Calculated properties

Crystal  Space group  System  Method  Remark  Result  measured
TiNi2Al5  P2/m, No. 10  -  MACE-MPA-0 (machine-learned potential)  -  cell volume per atom 14.1 Å3/atom  -
Ga3PAsSb  P3m1, No. 156  ordering with P3m1 symmetry, 17% of pairs unlike  PBEsol  -  total energy minus that of the P3m1 configuration in which 33% of pairs are unlike -1.672 meV per atom  -
delafossite LaCuO2  -  -  PBEsol  -  conduction-band effective mass 0.73 m_e  -
Sc2Si4O11  P-1, No. 2  -  DSH  -  computed smallest direct gap 8.427 eV  -
CdN4H8Cl2  C2/m, No. 12  -  PBEsol+D3  doubtful  hole conductivity effective mass (directional harmonic mean) 2.005 m_e  -
LiLa2AgO2Te2  P-4m2, No. 115  -  r²SCAN  -  computed smallest direct gap 2.376 eV  -
niobium diselenide  P6_3mc, No. 186  -  rev-vdW-DF2  -  cell volume per atom 21.6 Å3/atom  NbSe2 (P-6m2): volume 22.24 Å³/atom (diffraction)
ZnTe  I4/m  -  HSE06  -  computed smallest direct gap 2.040 eV  ZnTe (F-43m): band gap 2.26 eV
MgSc3O  Pm-3m, No. 221  -  PBEsol  -  cell volume per atom 17.5 Å3/atom  -
γ-MnS  P63mc  at 1.5 GPa  r²SCAN  not the ground state  maximum site-projected spin moment 4.369 Bohr magnetons  MnS (wurtzite, P63mc) at ambient pressure: ordered moment 5 μB (for Mn)
SnSeO  P3m1, No. 156  -  MACE-MPA-0 (machine-learned potential)  doubtful: it includes the strain energy of another functional's geometry  E_f -0.82 eV/atom  -
C7H7ClO4  P-1, No. 2  -  r²SCAN+D3(BJ)  -  cell volume per atom 10.0 Å3/atom  volume 10.36 Å³/atom (120 K, diffraction)
RuRh2Ga3  P4/mmm  -  MACE-MPA-0 (machine-learned potential)  -  GH 78.47 GPa; Hill Young's modulus EH 206.9 GPa; C11 290.8 GPa; C12 141.2 GPa; C13 137.1 GPa; C33 297.6 GPa  -
BS  P63/mmc  -  SevenNet-l3i5 (machine-learned potential)  doubtful: it includes the strain energy of another functional's geometry  relative energy vs. the R-3m polymorph 1622 meV per atom  -
Pd4PtSe  C2/m  -  WC  doubtful: it includes the strain energy of another functional's geometry  E_f -0.03 eV/atom  -
Y3Au2Ag3  P-62m, No. 189  -  SG4  -  E_f -0.53 eV/atom  -